r²SCAN gives indium niobate (space group Cmmm) (in the unit cell of BiNbO₄) a computed E_gap of 2.08 eV.

GGA-PBEsol predicts that B2 VFe has a density ρ of 7.755 g/cc, a mean nearest-neighbour (NN) spacing of 2.458 Å, a lattice parameter a of 2.838 Å and a mean distance d_avg of the 8 nearest atoms from the Fe site of 2.458 Å. Measurements on VFe (Pm-3m) find a = 2.91 Å (295 K, experimental value quoted from the Pearson database).

PBE+D3(BJ) predicts that MoVS₃Se (space group P3m1) has a total magnetic moment per atom of 0.12 μ_B/atom.

GGA-PBEsol predicts that V3WO8 (space group Cmmm) has a total magnetic moment per atom of 0.37 μ_B/atom.

GGA-PBE predicts that the lanthanum lutetium aluminum oxide La₂LuAlO₆ (space group Cm) has a computed E_gap of 3.20 eV.

GGA-PBE gives the zirconium niobium nitride Zr₂NbN₃ (space group C2/m) a density ρ of 7.533 g/cc, a mean nearest-neighbour (NN) spacing of 2.260 Å, a lattice parameter a of 5.564 Å, a b-axis length of 9.639 Å, a c-axis length of 5.536 Å and a lattice parameter β (conventional cell) of 109.5 °.

WC predicts that intermetallic IrPtAl₂ (space group P4/mmm) (+3% (001) biaxial strain, out-of-plane dimension fixed) has a computed E_gap of 0.00 eV.

SCAN predicts that K2PtBr6 (space group Fm-3m) (at 2 GPa) has a conduction-band effective mass of 0.33 m0.

GGA-PBE gives the hafnium tin oxide Hf₃SnO₈ (space group P4/mmm) a conduction-band effective mass of 0.36 m0.

rev-vdW-DF2 predicts that the tungsten molybdenum oxide WMoO₆ (space group P2₁/m) has a conduction-band effective mass of 0.51 m0.

GGA-PBE predicts that Mg₂SnGeO₆ (space group R3) has an atomic volume of 10.9 Å^3/atom.

LDA predicts that GeSi₂O₆ (space group C222) has an enthalpy of formation of -2.70 eV per atom.